| Crystal | Space group | Case | Functional | Remark | Result | experiment |
|---|---|---|---|---|---|---|
| paraelectric LiNbO3 | R-3c | +0.5% biaxial strain in the (0001) plane | DFT (PBE) | - | ΔE vs. the undeformed cell 0.333 meV/atom; direction-averaged in-plane stress σip (positive for tension) 1.318 GPa | - |
| Co3 Sn2 | R-3m, rhombohedral | - | DFT (PBE) | - | N(E) within ~0.2 eV of EF 1.193 states/eV per atom; spin polarisation of the electronic states near the Fermi level -51.99 %; largest atomic spin magnetic moment 0.516 μB | - |
| Mo1 Re1 S4 | - | free-standing 2D crystal | DFT (PBEsol) | - | vacuum work function 4.50 eV | - |
| Al3 O6 Ti1 | R3, rhombohedral | (0001) in-plane biaxial strain of +2.25% | revPBE | - | N(E) within ~0.2 eV of EF 0.439 states/eV per atom; spin polarisation of the electronic states near the Fermi level 100 %; largest atomic spin magnetic moment 0.778 μB | - |
| Zr4SSe7 | - | sheet, +3% biaxial strain in its plane | r2SCAN meta-GGA | - | ionisation energy 6.29 eV | - |
| MnCuB8 | C2/m | at 6 GPa | DFT (PBE) | - | N(E) within ~0.2 eV of EF 0.287 states/eV per atom; spin polarisation of the electronic states near the Fermi level 3.87 %; largest atomic spin magnetic moment 0.510 μB | - |
| Nb1 O6 Sr2 Ti1 | P4/mmm, tetragonal | under uniaxial strain of -0.8% in the [001] direction | PET-MAD-S 1.6 (machine-learned potential) | - | ΔE vs. the undeformed cell 0.782 meV/atom; tension-positive uniaxial stress -2.485 GPa | - |
| ordered GeS0.5Se0.5 | - | free-standing 2D crystal, +1% in-plane uniaxial strain perpendicular to the shortest lattice vector | CHGNet 0.3.0 (machine-learned potential) | doubtful: it relaxed to a cell whose proportions differ from the given one's by over 8% | min. optical phonon freq. at Γ (imag. as negative) 59.93 cm⁻¹ | - |
| Co3 Ru1 Si4 | R3, rhombohedral | +2% biaxial strain in (0001), no Poisson relaxation | DFT (PBEsol) | - | N(E) within ~0.2 eV of EF 0.614 states/eV per atom; spin polarisation of the electronic states near the Fermi level -49.87 %; largest atomic spin magnetic moment 0.290 μB | - |
| CdMgAl4O8 | F-43m | - | SevenNet-l3i5 (machine-learned potential) | without LO-TO splitting | top zone-centre optical mode 810 cm⁻¹ | - |
| C1 O4 Si1 | P63mc, hexagonal | - | DFT (PBEsol) | - | density 2.137 g/cc; average nearest-neighbor distance ⟨dNN⟩ 1.406 Å; unit-cell edge length a 4.857 Å; c-axis lattice parameter 7.919 Å; average of the 4 shortest interatomic distances from the C site 1.366 Å | - |
| ordered Rb0.5K0.5AlBr4 | Cmmm, orthorhombic | - | HSE06+D3(BJ) | - | calculated band-gap energy 3.38 eV | - |
| K3 Rb1 Se1 Te4 | Imm2, orthorhombic | (001) in-plane biaxial strain of -1.5% | PET-OMat-S (machine-learned potential) | - | ΔE vs. the undeformed cell 1.614 meV/atom; direction-averaged in-plane stress σip (positive for tension) -0.414 GPa | - |
| Cr1 N2 Ti1 | P4/mmm, tetragonal | (110) in-plane biaxial strain of -2.4% | DFT-LDA | - | calculated band-gap energy 0.00 eV | - |
| hcp Cu | - | - | DFT-LDA | - | average volume per atom 10.9 Å^3/atom | Cu (Fm-3m): volume = 11.83 Å³/atom (diffraction) |
| ScLuTi2O6 | P-3m1 | +2.4% biaxial strain in the (10-10) plane, other dimensions held | vdW-DF-C09 | - | N(E) within ~0.2 eV of EF 0.475 states/eV per atom; spin polarisation of the electronic states near the Fermi level 57.96 %; largest atomic spin magnetic moment 0.503 μB | - |